Calculated properties

Crystal	Symmetry	System	measured	Theory	Mean atomic volume [Å3/atom]
Al4PN3	Pm-3m	-	-	PBEsol	10.4
Na2CaHfTe4	P2/m	at 8 GPa	-	LDA	24.2
IrPtSn4	P4/mmm	-	-	PET-OMat-S (machine-learned potential)	22.7
ZnZr2N	R3m	-	-	PBEsol	15.9
ZnVAlO4	Imma	-	-	HSE06	10.1
Gd3Rb2TlS6	C2/m	-	-	r²SCAN	27.6
Ti2HfNbC4	P4mm	-	-	r2SCAN+SOC	11.0
TiCoAl	I4mm	-0.5% uniaxial strain along [001]	-	MACE-MPA-0 (machine-learned potential)	13.9
ordered Sn0.5Si0.5HfO4	Immm	-	-	TM	11.2
Ba2RuH6	Fm-3m	-	-	MS-B86bl	14.6
DyRh2PtB	P4/mmm	-	-	PBEsol	14.6
strontium orthoplumbate	P21/m	-	Sr2PbO4 (Pbam): volume 15.47 Å³/atom (diffraction)	r²SCAN	18.7
La6LuScO2	Fm-3m	+1% biaxial strain in the (001) plane	-	HSE06	27.7
BiSb3Se4Te2	Cm	-	-	LDA	27.9
Sn6SiO8	F-43m	at 2.5 GPa	Sn6SiO8 (P63mc) at ambient pressure: volume 18.77 Å³/atom (diffraction)	PBEsol	17.3
Cu3N	Pm-3m	+3% uniaxial strain along [111]	unstrained Cu3N (Pm-3m): volume 13.87 Å³/atom (diffraction)	OFR2	13.6